HfTiMo<sub>2</sub>CN<sub>3</sub> (space group P3m1, No. 156), 1/1 superlattice
functional: GGA-PBE
density: 9.199 g/cm³
mean distance to the nearest neighbour: 2.188 Å
lattice constant a: 2.946 Å
lattice constant c: 11.35 Å
mean distance from Ti to its 6 nearest neighbours: 2.168 Å
mean distance from Hf to its 6 nearest neighbours: 2.296 Å

Li<sub>2</sub>SrTa<sub>2</sub>O<sub>7</sub> (space group I4/mmm, No. 139)
functional: LDA
calculated band gap: 2.07 eV
experiment: band gap = 3.9 eV (powder, diffuse reflectance)

CdCl<sub>2</sub>, freestanding sheet, parallel bilayer, Cl-on-Cd stacking
functional: MS2
ionization potential: 8.26 eV

MgCd2ZnTe4 (space group Cm)
functional: PET-OMat-S (machine-learned potential)
volume: 34.1 Å³/atom